Simulation summary

Q: What does r²SCAN+U give for MoNbCa$_2$O$_6$ (P2$_1$/c, No. 14)?
A: The cell volume per atom is 12 Å³ per atom.

Task: estimate the r²SCAN result for CuIrRh$_2$Y$_4$ (P4/mmm, No. 123).
Answer: cell volume per atom 20 Å³ per atom

Q: What does r²SCAN+rVV10 give for NaHg2F6 (C2/m)?
A: The cell volume per atom is 16 Å³ per atom.

Q: What does r²SCAN give for GaAuCa (Imm2, No. 44)?
A: The cell volume per atom is 21 Å³ per atom.
In experiments on GaAuCa (Pnma), the volume is 21.31 Å³/atom (diffraction).

Q: What does r²SCAN give for Y5Pt3 (P63/mcm)?
A: The cell volume per atom is 24 Å³ per atom.

Q: What does r²SCAN+rVV10 give for AlGd$_2$SiI$_2$ (P3m1, No. 156)?
A: The cell volume per atom is 29 Å³ per atom.

Q: What does r²SCAN give for NbGaCa$_2$O$_6$ (P2$_1$/c, No. 14)?
A: The cell volume per atom is 11 Å³ per atom.

Task: estimate the r²SCAN result for RuCo$_2$Cr (P4/mmm, No. 123).
Answer: cell volume per atom 12 Å³ per atom

Task: estimate the r²SCAN result for Cu5Ag (P4/mmm).
Answer: cell volume per atom 12 Å³ per atom

Task: estimate the r²SCAN result for Mg$_3$Cu$_2$Si$_4$O$_{14}$ (C2/c, No. 15).
Answer: cell volume per atom 11 Å³ per atom

Task: estimate the r²SCAN result for Ga$_5$Rh$_2$Ca (Immm, No. 71).
Answer: cell volume per atom 18 Å³ per atom

Q: What does r²SCAN+rVV10 give for OsBr6Cl2 (P21/c)?
A: The cell volume per atom is 29 Å³ per atom.